Compound	Symmetry	Case	Method	Cell volume per atom [Å³/atom]	experiment
GePb₂	No. 119	-	GGA-PBE	37	-
Cd	R-3m	-	PBEsol+D3(BJ)	20	Cd (P63/mmc): volume = 21.59 Å³/atom (diffraction)
Si₂TiV	No. 65	at 4 GPa	RPBE	14	-
Al₃As₂N	No. 156	-	PET-MAD-S 1.6 (machine-learned potential)	18	-
MnSe₂Zn	No. 156	-0.8% biaxial strain in the (11-20) plane	MACE-MPA-0 (machine-learned potential)	25	-
ordered AlP₀.₂₅As₀.₇₅	No. 25	-2.4% biaxial strain in the (001) plane	SevenNet-l3i5 (machine-learned potential)	22	-
In2GaAlN4	P3m1	at 12 GPa	revPBE	13	-
ordered Sn₀.₁₂₅Si₀.₈₇₅	No. 146	at 1.5 GPa	PET-OMat-S (machine-learned potential)	19	-
InAlN2	P3m1	at 6 GPa	GGA-PBEsol	12	-
simple cubic bismuth	-	-	r²SCAN	34	Bi (R-3m): volume = 35.38 Å³/atom (diffraction)
Co₂NiSi₃	No. 123	-	GGA-PBEsol	11	-
cubic perovskite CaH₃Pd	-	-	GGA-PBEsol	10	-
ordered Ge₂.₅Si₀.₅N₄	No. 82	-	rev-vdW-DF2	11	-
AgMo₇	No. 12	-	EAM (force field)	16	-
CrLi₂O₄V	No. 12	-	PET-OMat-S (machine-learned potential)	9	-
BiSe₃	No. 160	-	GGA-PBEsol	25	-
AuCuSn₂	No. 164	-0.8% biaxial strain in the (0001) plane	LDA	20	-
hcp copper	-	-1% biaxial strain in the (0001) plane	LDA	11	unstrained Cu (Fm-3m): volume = 11.60 Å³/atom (diffraction)
HfSi2	Fm-3m	-	r²SCAN	20	HfSi2 (Cmcm): volume = 16.23 Å³/atom (diffraction)
orthorhombic silicon disulfide	-	-	PBE+D3(BJ)	24	volume = 24.96 Å³/atom (diffraction)
MoN₂V	No. 187	-0.5% biaxial strain in the (0001) plane	r²SCAN	9	-
yttrium tantalate (YTaO₄)	No. 115	-	vdW-DF	12	YTaO4 (P2/c): volume = 12.21 Å³/atom (diffraction)
ordered HfW₀.₅Mo₁.₅N₃	No. 156	-	GGA-PBEsol	10	-
ordered In₀.₈Al₀.₂As₀.₄Sb₀.₆	No. 160	-	GGA-PBEsol	31	-
half-Heusler BiNiTm	-	-	r²SCAN	22	-
ordered In₀.₇₅Ga₀.₂₅N	No. 215	-	GGA-PBE	15	-
InGa3N4	P3m1	-	r²SCAN	12	-
IrNiW₂	No. 47	-	GGA-PBE	14	-
ordered Ge₀.₇₅Si₀.₂₅	No. 156	-3% biaxial strain in the (0001) plane	GFN1-xTB (tight binding)	23	-
SnSiO4	P-3m1	-	GGA-PBE	23	-
Cu₅IrTi₃W	No. 38	at 2 GPa	r²SCAN	14	-
ordered Hf₀.₂Zr₀.₈O₂	No. 166	at 5 GPa	MACE-MPA-0 (machine-learned potential)	11	-